First-principles data

According to GGA-PBEsol, L12 ScAl3 (Pm-3m) has a bulk modulus of 92 GPa. When it is measured, the bulk modulus is 99 GPa (L1_2, 298 K). According to GFN1-xTB (tight binding), GaInP2 (No. 156) has a volume of 24.1 Å³/atom. At the GGA-PBEsol level, MgAl2O4 spinel (Fd-3m) shows a lattice constant a of 8.106 Å, a density of 3.549 g/cm³, a mean distance to the nearest neighbour of 1.926 Å and a mean distance from Mg to its 4 nearest neighbours of 1.944 Å. Experimentally, MgAl2O4 (Fd-3m) has a = 8.083 Å (face-centred cubic) and a density of 3.6 g/cm³ (spinel, 298 K). At the LDA level, mercury(II) bromide (No. 166) shows a volume of 27.8 Å³/atom. When HgBr2 (Cmc21) is measured, the volume is 32.73 Å³/atom (diffraction). According to GGA-PBE, TaW7 (Im-3m) has a density of states within about 0.2 eV of the Fermi level of 0.424 states/eV per atom. According to GGA-PBEsol, rock-salt yttrium mononitride has a shear modulus (Hill average) of 128.4 GPa, a Young's modulus (Hill average) of 308.1 GPa, an elastic constant C11 of 347.6 GPa, an elastic constant C12 of 82.60 GPa, an elastic constant C44 of 125.7 GPa and a highest zone-centre vibration of the computed cell of 443.4 cm⁻¹. According to GGA-PBE, cubic boron arsenide (No. 216) ((111) biaxial strain, ε = -1.6%) has a hole mass (harmonic mean over directions) of 0.241 m_e. According to GGA-PBEsol, B2 LuAu has a bulk modulus of 109 GPa.